First-principles data

rVV10 run on TaRe₂SnSe₃S₅ (P3m1) finished: DOS near EF (about ±0.4 eV) = 0.597 states/eV per atom, maximum local spin moment = 0.002 μ_B
LAK run on CrMo₇N₈ (P3m1) finished: DOS near EF (about ±0.4 eV) = 0.397 states/eV per atom
rev-vdW-DF2 run on Sn₃Pb₃C₄Ge₂ (P3m1) finished: DOS near EF (about ±0.4 eV) = 0.235 states/eV per atom
DFT (PBEsol) run on Hf₃Zr₂TiN₆ (C2/m), +3.6% [001] uniaxial strain, lateral dimensions fixed finished: DOS near EF (about ±0.4 eV) = 0.337 states/eV per atom, strain energy Es = 19.32 meV atom⁻¹, uniaxial stress (tension positive) = 15.30 GPa
DFT (r2SCAN) run on NbMo₃ (P2/m) finished: DOS near EF (about ±0.4 eV) = 0.471 states/eV per atom
DFT (PBEsol) run on HfZr₃Si₄ (Pmmn), in the HfTi₃Si₄ lattice finished: DOS near EF (about ±0.4 eV) = 0.433 states/eV per atom
DFT (PBE) run on IrCo₂ (P3m1) finished: DOS near EF (about ±0.4 eV) = 1.159 states/eV per atom, maximum local spin moment = 1.718 μ_B
DFT (LDA) run on NbW₂MoS₈ (P3m1), (0001) biaxial strain, ε = +2% (remark: doubtful) finished: DOS near EF (about ±0.4 eV) = 0.190 states/eV per atom
PBE+D3(BJ) run on TaWMo₂S₈ (Pmm2), uniaxial strain ∥ [001]: +1.6% finished: DOS near EF (about ±0.4 eV) = 0.226 states/eV per atom, strain energy Es = 2.842 meV atom⁻¹, uniaxial stress (tension positive) = 3.325 GPa
DFT (PBEsol) run on VMo₄Si₁₀ (I4/mmm), uniaxial strain ∥ [001]: -1.6% finished: DOS near EF (about ±0.4 eV) = 0.206 states/eV per atom, strain energy Es = 5.181 meV atom⁻¹, uniaxial stress (tension positive) = -7.861 GPa
DFT (LDA) run on RbOs₂O₆ (Fd3̄m) finished: DOS near EF (about ±0.4 eV) = 0.605 states/eV per atom
DFT (LDA) run on BaSrO₂₀ (P422), uniaxial strain ∥ [110]: -1% finished: DOS near EF (about ±0.4 eV) = 0.581 states/eV per atom
r2SCAN+rVV10 run on Ta₂W₃MoN₆ (P3m1) finished: DOS near EF (about ±0.4 eV) = 0.604 states/eV per atom
DFT (r2SCAN) run on In₅Bi₃ (I4/mcm) finished: DOS near EF (about ±0.4 eV) = 0.472 states/eV per atom
DFT (PBEsol) run on CuMnSb (I4̄m2) finished: DOS near EF (about ±0.4 eV) = 0.402 states/eV per atom, maximum local spin moment = 3.834 μ_B; vs experiment: CuMnSb (cubic half-Heusler, F-43m): ordered moment 3.95 μB (for Mn)
DFT (PBEsol) run on Ta₃NbN₄ (Pmm2) finished: DOS near EF (about ±0.4 eV) = 0.172 states/eV per atom, energy relative to the ordered Imm2 structure = 0.273 meV atom⁻¹
AM05 run on Ag₉InAuBi (P3m1) (remark: doubtful) finished: DOS near EF (about ±0.4 eV) = 0.249 states/eV per atom
rev-vdW-DF2 run on Sn₂GeSi (Pm) finished: DOS near EF (about ±0.4 eV) = 0.096 states/eV per atom
DFT (PBE) run on LiFeAs (P4/nmm), AFM, alternating (100) planes finished: DOS near EF (about ±0.4 eV) = 0.633 states/eV per atom, maximum local spin moment = 0.001 μ_B, energy difference E − E(FM start) = 4.15 meV per Fe atom
PBE+D3(BJ) run on V₂WMoS₈ (Pmm2), (010) biaxial strain, ε = +1.6% finished: DOS near EF (about ±0.4 eV) = 0.456 states/eV per atom
DFT (PBEsol) run on Si₃As₄ (I4̄3d) finished: DOS near EF (about ±0.4 eV) = 0.297 states/eV per atom
DFT (r2SCAN) run on Au₂CuSn₃ (C2/m) finished: DOS near EF (about ±0.4 eV) = 0.351 states/eV per atom
WC run on PtGe (P213) finished: DOS near EF (about ±0.4 eV) = 0.306 states/eV per atom
DFT (PBEsol) run on V₂C (Fd3̄m) finished: DOS near EF (about ±0.4 eV) = 0.935 states/eV per atom